Computed values

Crystal  Space group  System  Method  V/N [Å3/atom]  lab value
Ba3CaS4  P4/mmm  -  PET-OMAD-S+D3(BJ) (machine-learned potential)  28.8  -
TlI  P21/m  -  r2SCAN+rVV10  38.2  TlI (Pm-3m): volume = 36.99 Å³/atom (diffraction)
MgHfN2  R-3m  -  PBEsol  11.0  -
MgTe  R3m  (0001) plane strained biaxially by -1%  r2SCAN  33.4  unstrained MgTe (P63mc): volume = 33.00 Å³/atom (diffraction)